Calculated properties

CuGaSSe (Cc, #9), +0.75% (001) biaxial strain
functional: PBE
computed minimum direct energy gap: 0.305 eV
experimental value: unstrained CuGaSSe (I-42d): optical gap = 1.92 eV (temperature not clearly stated, probably 77 K, absorption)

hexagonal Li3Sb (P63/mmc)
functional: r²SCAN
computed minimum direct energy gap: 2.278 eV
experimental value: Li3Sb (Fm-3m): smallest direct gap = 3.1 eV (film, optical)

MgO, +3% (111) biaxial strain
functional: GW (G₀W₀@PBE)
computed minimum direct energy gap: 6.406 eV
experimental value: unstrained MgO (rocksalt, Fm-3m): band gap = 7.77 eV (300 K)

BeZnO2 (C2/m, #12)
functional: HSE06@PBE
computed minimum direct energy gap: 4.040 eV

AgO4I (I-42m), -0.5% biaxial strain in the (001) plane
functional: SCAN
computed minimum direct energy gap: 0.900 eV

Ba2ZrTiO6 (Fm-3m)
functional: HSE06
computed minimum direct energy gap: 3.890 eV

In4GaN5 (R3m, #160)
functional: r²SCAN
remark: doubtful: the gap is so narrow that the bands may be crossed or inverted
computed minimum direct energy gap: 0.074 eV
experimental value: Ga0.2In0.8N (alloy, P63mc): band gap = 0.98 eV (film, 10 K, photoluminescence)

InB2N3 (Cm, #8), sheared by +4.5% between the [100] and [010] axes
functional: PBE0@PBE
computed minimum direct energy gap: 4.406 eV

BiBr (C2/m)
functional: r2SCAN0
computed minimum direct energy gap: 2.022 eV

Zr2GeSiO8 (Cmm2)
functional: RPBE
computed minimum direct energy gap: 2.604 eV

low kalsilite (KAlSiO4), -2% (11-20) biaxial strain
functional: PBEsol
computed minimum direct energy gap: 4.639 eV

TaNb2N3 (R32, #155)
functional: PBE0
remark: doubtful: the k-points may have missed a band edge, or a crossing of bands
computed minimum direct energy gap: 0.644 eV